First-principles data

BiCa2NaO [P4/mmm, No. 123] was studied in PET-OMAD-S+D3(BJ) (machine-learned potential), where its bulk modulus B_0 equals 58 GPa.
Within DFT (PBEsol), NiCu5Pt2 [I4/mmm, No. 139] (under biaxial strain of +1% in the (100) plane) is found to have a softest optical mode frequency at q = 0 (negative if unstable) of 62.03 cm^-1.
Within HSE06 hybrid DFT, Pt3Te2 [R32, No. 155] is found to have an elastic stiffness coefficient c33 of 188.1 GPa, an elastic stiffness coefficient c44 of 38.56 GPa, a polycrystalline Poisson's ratio ν (Hill average) of 0.339, a v_L (polycrystal) of 3.609 km s⁻¹, a v_t (polycrystal) of 1.781 km s⁻¹ and a Debye temperature from elastic wave velocities of 215.6 K.
CdAs2 [I4122] (-0.75% uniaxial strain along [110]) was studied in DFT (PBEsol) (remark: without LO-TO splitting), where its top zone-centre optical mode equals 252 cm^-1.
Ba2FeLi [R3m] was studied in PET-OMat-S (machine-learned potential) (remark: not the ground state; without LO-TO splitting), where its top zone-centre optical mode equals 311 cm^-1.
Sc2Sr2O5 [C2/m, No. 12] was studied in HISS (remark: without LO-TO splitting), where its top zone-centre optical mode equals 629 cm^-1.
BaZnGe [P63/mmc] (on the lattice of CaZnGe) was studied in HISS, where its softest optical mode frequency at q = 0 (negative if unstable) equals 38.67 cm^-1.
Within vdW-DF2, Sn2InAu [P4/mmm, No. 123] (remark: without LO-TO splitting) is found to have a top zone-centre optical mode of 82 cm^-1.
Within TASK, AlZn2CuS4 [I-4, No. 82] is found to have a computed band gap of 2.97 eV.
Au9Pd2Li [P-3m1, No. 164] was studied in r2SCAN meta-GGA, where its unit-cell parameter a equals 5.706 Å, its lattice parameter c equals 7.112 Å, its mass per unit volume equals 16.50 g/cm^3 and its ⟨d_NN⟩ equals 2.848 Å.
InLiRb2F6 [Fm-3m, No. 225] was studied in B1WC, where its computed band gap equals 7.51 eV.
Within r2SCAN meta-GGA, SnSiGe2 [P-4m2] (at 1 GPa) is found to have a unit-cell parameter a of 4.091 Å, a lattice parameter c of 5.829 Å, a mass per unit volume of 4.971 g/cm^3, a ⟨d_NN⟩ of 2.473 Å, a min. Ge–1NN distance of 2.432 Å and a longest Ge–X distance (X = first-shell neighbor) of 2.596 Å.
AlGa2InAs4 [Cm, No. 8] (constrained to the InGa2AlP4 lattice) was studied in DFT-LDA, where its computed band gap equals 0.94 eV.
Within r2SCAN meta-GGA, In3Os [P42/mnm, No. 136] is found to have a softest optical mode frequency at q = 0 (negative if unstable) of 50.07 cm^-1.
SiGe3 [R-3m] was studied in SOGGA, where its heat of formation equals 0.01 eV/atom.
Within DFT-LDA, 2H-tin disulfide [P-3m1, No. 164] (under biaxial strain of +1.6% in the (10-10) plane) (remark: without LO-TO splitting) is found to have a top zone-centre optical mode of 336 cm^-1. Experimentally, unstrained SnS2 (P-3m1) has a highest zone-centre phonon of 339 cm⁻¹ (single crystal, room-temperature far-infrared reflectivity).
Within MS-PBEl, InPd2Au3 [P-6m2, No. 187] (constrained to the Au3Ag2In lattice) is found to have a density of electronic states g(E) within roughly 0.2 eV on either side of the Fermi level of 0.453 states/eV per atom.
ZnTiGe [P-6m2, No. 187] was studied in DFT (PBEsol), where its heat of formation equals -0.27 eV/atom.
Within MACE-MPA-0 (machine-learned potential), Co3Pt6NiPd2 [P-1] is found to have a Hill shear modulus of 86.57 GPa, an aggregate Young's modulus Y (VRH) of 229.9 GPa, a Γ-point frequency of the computational cell's topmost phonon branch of 221.9 cm^-1, a polycrystalline Poisson's ratio ν (Hill average) of 0.328, a v_L (polycrystal) of 4.654 km s⁻¹ and a v_t (polycrystal) of 2.355 km s⁻¹.
Bi3AuPt [P21/m, No. 11] was studied in DFT (PBEsol), where its density of electronic states g(E) within roughly 0.2 eV on either side of the Fermi level equals 0.419 states/eV per atom.
Zn4BeSe5 [I-4, No. 82] was studied in DFT (PBEsol), where its static dielectric constant ε_0 equals 9.8.
Hg3CdSeTe3 [Amm2, No. 38] was studied in Stillinger-Weber (force field) (remark: without LO-TO splitting), where its top zone-centre optical mode equals 225 cm^-1.
Hf3Si5C8 [P3m1, No. 156] was studied in DFT (PBEsol), where its hole effective mass m_h* harmonically averaged over directions equals 0.344 m0.
TiZrHfS6 [P3m1, No. 156] (ε_[11-20] = -1.5%, uniaxial) was studied in rVV10, where its softest optical mode frequency at q = 0 (negative if unstable) equals -84.44 cm^-1.
InAl2GaAsSb3 [Pm] was studied in r2SCAN meta-GGA, where its computed lowest direct band-gap energy E_dir equals 0.484 eV.
Within HSE06 hybrid DFT, Mo4W5 [I4/mmm, No. 139] (under biaxial strain of -3% in the (100) plane) is found to have a volume per atom of 15.0 Å^3/atom.
SnTi4GeAs2Te4 [I-42m, No. 121] was studied in HSE06+D3(BJ), where its heat of formation equals -0.72 eV/atom.
Al2Zn2Ca [I4/mmm, No. 139] was studied in r2SCAN meta-GGA, where its computed band gap equals 0.00 eV.
NiCuCa2Ge2 [P-4m2, No. 115] was studied in DFT (PBEsol), where its heat of formation equals -0.52 eV/atom.
Within r2SCAN meta-GGA, ScMo2B6 [P6/mmm] is found to have a mass per unit volume of 6.221 g/cm^3, a ⟨d_NN⟩ of 1.978 Å, a unit-cell parameter a of 5.318 Å, a lattice parameter c of 3.288 Å and an average of the 12 shortest interatomic distances from the Mo site of 2.415 Å.
Within PET-MAD-S 1.6 (machine-learned potential), ScB3N4 [Pm, No. 6] is found to have a volume per atom of 8.2 Å^3/atom.
Within PET-OMAD-S (machine-learned potential), AuTi2C MAX phase is found to have a volume per atom of 13.5 Å^3/atom.